DFT results

* RhCo (No. 156), under biaxial strain of -2.4% in the (0001) plane: rSCAN D(E) averaged from about 0.2 eV below to about 0.2 eV above EF 1.135 states/eV per atom, average electron speed at the Fermi level 3.274 10⁵ m/s, spin polarisation near the Fermi level -14.20 %, largest single-site spin moment (m_max) 1.933 Bohr magnetons
* GeSiO4 (Cmmm): HSE06@PBE calculated band gap Eg 4.90 eV
* Ga3PAs2 (No. 156), in the unit cell of In3PAs2: GFN1-xTB (tight binding) compression modulus 27 GPa
* MoRe3 (No. 194): DFT (PBEsol) calculated band gap Eg 0.00 eV
* β-GaS, under biaxial strain of +3% in the (0001) plane: r2SCAN+D3(BJ) (remark: without LO-TO splitting) highest optical phonon frequency at Γ 347 cm⁻¹; vs experiment: unstrained GaS (layered hexagonal, P63/mmc): highest zone-centre phonon = 359 cm⁻¹ (Raman spectroscopy)
* SnSi11 (No. 8), under biaxial strain of +3% in the (001) plane: GFN1-xTB (tight binding) strain energy per atom 15.60 meV per atom, mean in-plane stress (negative in compression) 3.539 GPa
* Sr2Rh3Ni6 (R-3c): DFT (PBE) formation enthalpy 0.04 eV/atom
* columbite CaNb2O6, under biaxial strain of -0.75% in the (001) plane: PET-MAD-S 1.6+D3(BJ) (machine-learned potential) strain energy per atom 0.766 meV per atom, mean in-plane stress (negative in compression) -1.363 GPa
* Gd3Ni2Ga5Ge4 (No. 71): PBE+U formation enthalpy -0.49 eV/atom
* rock-salt RbCl (Fm-3m), +3% biaxial strain in the (001) plane: DFT (PBEsol) min. optical phonon freq. at Γ (imag. as negative) 86.44 cm⁻¹, average ε∞ 2.334; vs experiment: unstrained RbCl (Fm-3m): electronic permittivity = 2.18 (square of refractive index)
* SiCO4 (C2), at 2.5 GPa: DFT (PBE) calculated direct gap Eg,dir 4.815 eV
* ZrSi7C8 (P3m1), on the lattice of GeSi7C8: DFT (PBE) hole effective mass (harmonic mean over directions) 1.964 m0